Computed values

InMg3N3 (space group P6_3/mmc, #194) by r²SCAN → volume 14.5 Å³ per atom
HfTi2S4Se2 (space group Cm, #8), at 8 GPa by rev-vdW-DF2 → volume 18.1 Å³ per atom
C13H12N2O2 (space group P-1), at 2 GPa by HSE06+D3(BJ) → volume 8.2 Å³ per atom [experiment: C13H12N2O2 (P-1) at ambient pressure: volume = 10.06 Å³/atom (298 K, diffraction)]
C12H4Cl4S4 (space group P21/c), at 4 GPa by PET-OMat-S+D3(BJ) (machine-learned potential) → volume 12.2 Å³ per atom [experiment: C12H4Cl4S4 (P21/c) at ambient pressure: volume = 14.94 Å³/atom (123 K, diffraction)]
SbP (space group C2/m) by PBEsol → volume 26.2 Å³ per atom
AuKPSe3 (space group C2/m, #12), +2.4% axial strain in the [100] direction by PBEsol → volume 26.5 Å³ per atom
Al9Cu2 (space group P2_1/c, #14) by PBEsol → volume 15.6 Å³ per atom
L21 AlFeCo2 by WC → volume 11.3 Å³ per atom
MgZrF6 (space group P4/mmm), +2.4% biaxial strain in the (001) plane by r²SCAN → volume 17.4 Å³ per atom
AlYAg2 (space group Fm-3m) by r²SCAN → volume 19.6 Å³ per atom
HgCd2MgSe4 (space group P3m1, #156) by TM → volume 28.0 Å³ per atom
GaPd3 (space group Pm-3m, #221) by r²SCAN-L → volume 15.0 Å³ per atom
KYHfTiO6 (space group F-43m), at 2 GPa by PBEsol → volume 12.3 Å³ per atom
CuMoO4 (space group Cmcm), +1.6% uniaxial strain along [100] by PBEsol → volume 12.7 Å³ per atom [experiment: unstrained CuMoO4 (P-1): volume = 11.13 Å³/atom (diffraction)]
Sr2SiCN4 (space group C2/m, #12), -0.8% isotropic strain within the (001) plane by PBEsol → volume 17.7 Å³ per atom
MnLiAs (space group P4/nmm, #129), -0.5% isotropic strain within the (100) plane by PBEsol → volume 16.5 Å³ per atom [experiment: unstrained MnLiAs (P4/nmm): volume = 18.72 Å³/atom (diffraction)]
Pu2SOF2 (space group P-4m2, #115) by HSE06 → volume 17.7 Å³ per atom
Sn2PbTe3 (space group P-3m1, #164) by mBEEF → volume 32.6 Å³ per atom
Ba5Sb2OSe (space group P4/mmm, #123) by HSE06 → volume 37.1 Å³ per atom
beta-lithium orthotantalate, at 2.5 GPa by PBEsol → volume 9.1 Å³ per atom [experiment: Li3TaO4 (C2/c) at ambient pressure: volume = 9.43 Å³/atom (293 K, diffraction)]
Ag5Ti2 (space group R-3m, #166) by r²SCAN → volume 17.3 Å³ per atom
RuV7 (space group I4/mmm, #139), -3% axial strain in the [001] direction by r²SCAN → volume 13.0 Å³ per atom
Nb2Mo5 (space group R-3m) by PET-OMat-S (machine-learned potential) → volume 16.4 Å³ per atom
Zn2AgTi (space group Fm-3m, #225) by HSE12 → volume 15.4 Å³ per atom
Ba2HgS3 (space group Pnma) by PET-OMat-S (machine-learned potential) → volume 29.4 Å³ per atom
Al2CrTa3C2 (space group P3m1, #156) by HSEsol → volume 13.2 Å³ per atom
Mn2CoPt2Ni3 (space group Amm2) by PET-OMat-S (machine-learned potential) → volume 12.6 Å³ per atom
scheelite-type lanthanum arsenate by HSE06 → volume 13.3 Å³ per atom
IrFeBaO6 (space group P312, #149), at 1.5 GPa by LDA → volume 13.3 Å³ per atom
vacancy-ordered double perovskite rubidium hexabromopalladate (space group Fm-3m, #225) by PET-OMat-S+D3(BJ) (machine-learned potential) → volume 30.9 Å³ per atom [experiment: volume = 27.94 Å³/atom (diffraction)]
PbSr3H2 (space group Cmcm, #63) by HISS → volume 27.5 Å³ per atom
Pt2NiCu9 (space group Cmmm), +3% biaxial strain in the (001) plane by PBEsol → volume 12.0 Å³ per atom